DFT-LDA gives LiInO2 in P4/nmm (-0.75% biaxial strain in the (001) plane) a theoretical band gap of 1.16 eV. Experiment gives LiInO2 (I41/amd) an optical gap of 4.0 eV (from a Tauc plot, at an unstated temperature, by diffuse reflectance, on a powder).
SCAN gives orthorhombic chromium vanadate in No. 63 (remark: not the ground state; doubtful) a hole mass (harmonic mean over directions) of 2.151 m_e.
DFT-LDA gives Zn₂TeSe in No. 156 a hole mass (harmonic mean over directions) of 0.182 m_e.
GGA-PBEsol gives Ga2Al2P3As in R3m a theoretical band gap of 1.09 eV.
r²SCAN gives a sheet of WMoSTe₃ a theoretical band gap of 1.24 eV.
GGA-PBEsol predicts that HfTaReZn in F-43m has a volume of 16.5 Å³ per atom.
GGA-PBE gives WN in P63/mmc a density of 16.04 g/cm³, a mean distance to the nearest neighbour of 2.197 Å, a lattice constant a of 2.852 Å, a lattice constant c of 5.816 Å and a mean distance from the W site to its 6 nearest neighbours of 2.197 Å. In the lab, WN (phase not stated) shows a density of 15940 kg/m³, or 15.94 g/cm³.
GGA-PBE gives SrGeN₂ in No. 129 (remark: doubtful) a density of states within about 0.2 eV of the Fermi level of 0.164 states/eV per atom.
SCAN predicts that Li₂NbOsSe₆ in No. 146 (remark: doubtful: it includes the strain energy of another functional's geometry) has an energy of formation of -0.53 eV per atom.
GGA-PBEsol predicts that Ni₃Sn₄ in No. 12 has a volume of 17.5 Å³ per atom. As measured, it has a volume of 17.86 Å³/atom (diffraction).
r²SCAN gives TiMoN₂ in No. 164 a volume of 9.8 Å³ per atom.
GGA-PBE predicts that HfSnGe₂O₈ in No. 65 (remark: doubtful: it includes the strain energy of another functional's geometry) has an energy of formation of -1.99 eV per atom.
GFN1-xTB (tight binding) predicts that TiGeSi₄N₈ in No. 82 (remark: without LO-TO splitting) has a top optical phonon of 799 cm⁻¹.
GGA-PBEsol predicts that Zn₅SSe₄ in No. 119 has a mean electron mass of 0.11 electron masses.
GGA-PBEsol predicts that RbAgS in No. 129 has an elastic constant C33 of 40.71 GPa, an elastic constant C44 of 12.41 GPa, a Poisson's ratio (Hill average) of 0.293, a longitudinal speed of sound in a polycrystal of 3.136 km/s, a transverse speed of sound in a polycrystal of 1.698 km/s and an elastic Debye temperature of 194.3 K.
r²SCAN predicts that BAl₃N₄ in No. 8 has a mean distance from the B site to its 4 nearest neighbours of 1.697 Å.
GGA-PBEsol gives InGaNAs in No. 156 a density of states within about 0.2 eV of the Fermi level of 0.338 states/eV per atom and a mean Fermi velocity of 4.520 10⁵ m/s.
PET-MAD-S 1.6 (machine-learned potential) gives NbC in P-6m2 a volume of 11.7 Å³ per atom. As measured, NbC (Fm-3m) has a volume of 11.16 Å³/atom (diffraction).
rev-vdW-DF2 predicts that NiO in P4/nmm (remark: without LO-TO splitting) has a top optical phonon of 607 cm⁻¹. When NiO (R-3m) is measured, the highest zone-centre phonon is 398.6 cm⁻¹ (295 K, infrared reflectivity).
GGA-PBEsol gives a sheet of AgSbBr4 a lattice constant a of 4.028 Å, a lattice constant b of 7.154 Å, a mean distance to the nearest neighbour of 2.796 Å and a height between the outermost atoms of 3.399 Å.
PET-OMAD-S (machine-learned potential) gives Sc₃InAl₂N₆ in No. 156 (at 4 gigapascals) a lowest optical phonon at the zone centre (negative if imaginary) of 92.84 cm⁻¹.
DFT-LDA predicts that Cd₃Hg₂S₂Te₃ in No. 8 (-3% (001) biaxial strain) has a longest distance from Hg to its first shell of neighbours of 2.766 Å and a strain normal to the (001) plane of 4.128 %.
HSE predicts that a sheet of TiSn2Se6 (+3% uniaxial strain along a shortest lattice vector) has an ionization potential of 6.34 eV.
PET-OMat-S (machine-learned potential) predicts that Mn₃FeNi₄ in No. 123 has an elastic constant C44 of 101.2 GPa, a Poisson's ratio (Hill average) of 0.330, a longitudinal speed of sound in a polycrystal of 5.276 km/s, a transverse speed of sound in a polycrystal of 2.655 km/s and an elastic Debye temperature of 387.2 K.
PET-MAD-S 1.6 (machine-learned potential) gives Pb₂NI in No. 166 (remark: without LO-TO splitting) a top optical phonon of 327 cm⁻¹.
r²SCAN predicts that Ba₂ZrTiO₆ in No. 225 (under uniaxial strain of +1.5% in the [110] direction) (remark: doubtful: the result may have an error that comes from the set-up or the analysis) has a mean electron mass of 0.67 electron masses.
RPBE predicts that nickel (Ni) has an elastic constant C12 of 141.2 GPa, an elastic constant C44 of 122.3 GPa, a largest spin moment on one atom of 0.716 μB, a Poisson's ratio (Hill average) of 0.284, a longitudinal speed of sound in a polycrystal of 5.878 km/s and a transverse speed of sound in a polycrystal of 3.227 km/s. Experimentally, it has a C12 of 154.9 GPa (single crystal, 300 K), a C44 of 124.7 GPa (fcc), an ordered moment of 0.62 μB (for Ni, neutron scattering), a Poisson's ratio of 0.31 (polycrystal, 295 K), a longitudinal speed of sound of 5480 m/s (polycrystal, unmagnetized) and a transverse speed of sound of 3 km/s (polycrystal, 295 K).
PET-OMat-S (machine-learned potential) gives ZrTi₃MoN₅ in No. 160 (-2.4% (0001) biaxial strain) a volume of 10.0 Å³ per atom.
GGA-PBEsol gives PbZn₃Se₂Te₂ in No. 8 a theoretical band gap of 0.76 eV.
GGA-PBEsol predicts that Al₄P₃As in No. 38 has a hole mass (harmonic mean over directions) of 0.320 m_e, a shear modulus (Hill average) of 44.13 GPa, a Young's modulus (Hill average) of 112.5 GPa, a Poisson's ratio (Hill average) of 0.274 and a Vickers hardness (empirical estimate) of 6.664 GPa.
PET-OMAD-S+D3(BJ) (machine-learned potential) predicts that W2Mo2S7Se in Pm (remark: without LO-TO splitting) has a top optical phonon of 454 cm⁻¹.
HSE06@PBE gives YGaAl₂N₄ in No. 12 (under uniaxial strain of +1% in the [100] direction) a theoretical band gap of 3.07 eV.